DFT results

monoclinic CsSrCl3 (cesium strontium chloride) (Cm), under uniaxial strain of +1.5% in the [100] direction / PBE0@PBE / computed smallest direct gap: 7.325 eV
trigonal GaAlN2 (P3m1) / LAK / computed smallest direct gap: 3.979 eV
trigonal Al3P2As (P3m1), +2.4% biaxial strain in (0001), no Poisson relaxation / GW (G₀W₀@PBE) / computed smallest direct gap: 2.723 eV
CdHgS2 (P3m1) / DFT (PBEsol) (remark: doubtful: the gap is so narrow that the bands may be crossed or inverted) / computed smallest direct gap: 0.077 eV
tetragonal SnGeSi6 (P-42m) / PW91 / computed smallest direct gap: 0.152 eV
GeBi2S2Te2, sheet / DFT-LDA / computed smallest direct gap: 0.409 eV
rhombohedral KNaI2 (R-3m), under biaxial strain of -1.5% in the (0001) plane / r2SCAN0 / computed smallest direct gap: 5.926 eV
beta-quartz GeO2 (P6222) / PBE0@PBE / computed smallest direct gap: 5.697 eV; vs measured: GeO2 (rutile, P42/mnm): band gap = 4.68 eV (10 K, optical absorption)
chalcopyrite BeGeP2, under uniaxial strain of +3% in the [001] direction / RPBE / computed smallest direct gap: 1.452 eV
trigonal BiSbTe3 (P3m1) / DFT-LDA / computed smallest direct gap: 0.178 eV
hexagonal cadmium telluride / GW (G₀W₀@PBE) / computed smallest direct gap: 1.528 eV; vs measured: CdTe (P63mc): band gap = 1.47 eV (film, UV-Vis absorption)
Al2InGaS6 (P-6m2), on the lattice of Sc2InGaS6 / r2SCAN meta-GGA / computed smallest direct gap: 0.404 eV